Simulation summary

EAM (force field) predicts that MoWTa<sub>6</sub> (I4/mmm) has a lowest zone-centre optic mode frequency (negative when imaginary) of 94.57 cm⁻¹. DFT-PBEsol gives Al<sub>2</sub>CuNi<sub>3</sub>Hf<sub>2</sub> (P3m1) (at p = 3 GPa) a computed band gap of 0.0 eV. CHGNet 0.3.0 (machine-learned potential) gives GaHf<sub>4</sub>O<sub>8</sub> (F-43m) ((001) biaxial strain, ε = -0.5%) a volume of 15 A^3/atom. HSEsol predicts that CsZnCoH6 (P312, #149) has a computed band gap of 3.1 eV. r2SCAN+D3(BJ) gives Zn<sub>6</sub>ScY<sub>5</sub> (Immm) a D(E) averaged from about 0.4 eV below to about 0.4 eV above E<sub>F</sub> of 0.772 states/eV per atom. WC gives Ag<sub>2</sub>Au<sub>5</sub>Fe (I4/mmm) a net magnetization of 0.4 μB/atom. hybrid DFT (HSE06) predicts that GaZn<sub>2</sub>LiS<sub>4</sub> (I-42m) ((100) biaxial strain, ε = -0.8%) has a computed E<sub>g</sub>^dir of 3.734 eV, a total energy per atom referenced to zero strain of 0.699 meV atom⁻¹ and an average in-plane normal stress (+ tensile, − compressive) of -0.661 GPa. DFT-PBEsol gives rock salt strontium oxide a volume of 17 A^3/atom. In experiments on SrO (Fm-3m), the volume is 14.99 Å³/atom (diffraction). PET-OMAD-S (machine-learned potential) gives BiYTl<sub>2</sub>S<sub>4</sub> (Cmmm) (62% unlike-species pairs, P2/m ordering) an energy relative to the P2/m ordering with 46% unlike pairs of 256.2 meV atom⁻¹. DFT-PBEsol predicts that SnPb<sub>3</sub>SeTe<sub>3</sub> (R3m) has a volume of 32 A^3/atom. DFT (r2SCAN) predicts that Ag<sub>3</sub>Ti<sub>4</sub> (I4/mmm) has a volume of 17 A^3/atom. EAM (force field) gives AlCuTi<sub>2</sub> (P2<sub>1</sub>/m) (remark: doubtful: it relaxed to a cell whose proportions differ from the given one's by over 8%) a lowest zone-centre optic mode frequency (negative when imaginary) of 109.0 cm⁻¹. DFT (r2SCAN) gives Ag<sub>5</sub>Ti<sub>2</sub> (I4/mmm) a volume of 17 A^3/atom. hybrid DFT (HSE06) gives Mg2Cd3S5 (I-4m2) a heat of formation of -1.1 eV/atom. DFT (r2SCAN) predicts that CuZr<sub>6</sub>P<sub>2</sub> (P-62m) has a lowest zone-centre optic mode frequency (negative when imaginary) of 118.8 cm⁻¹. PBEsol+DMFT gives Ru3Ir2NiAl2 (P4/mmm) a largest local d moment surviving at long times in the paramagnet of 0.141 μ_B, a maximum instantaneous local moment of a d shell of 1.586 μ_B and a quasiparticle mass enhancement of 1.130.